Calculated properties

DSH gives SrPtH2 [R-3m] (on the lattice of BaPtH2) a calculated smallest valence-to-conduction band gap at the same k-point of 2.596 eV. evGW@r2SCAN predicts that TlHfS2Cl [P21/m] (-1.5% uniaxial strain along [010]) has a calculated smallest valence-to-conduction band gap at the same k-point of 2.977 eV. PBEsol predicts that tetragonal LaHgAsO [P4/nmm] (remark: doubtful: the gap is so narrow that the bands may be crossed or inverted) has a calculated smallest valence-to-conduction band gap at the same k-point of 0.127 eV. LDA predicts that LiO [P42/mnm] (at 6 GPa) has a calculated smallest valence-to-conduction band gap at the same k-point of 3.417 eV. In experiments on LiO (P63/mmc) at ambient pressure, the optical gap is 3.0 eV (powder, 295 K, UV/Vis diffuse reflectance).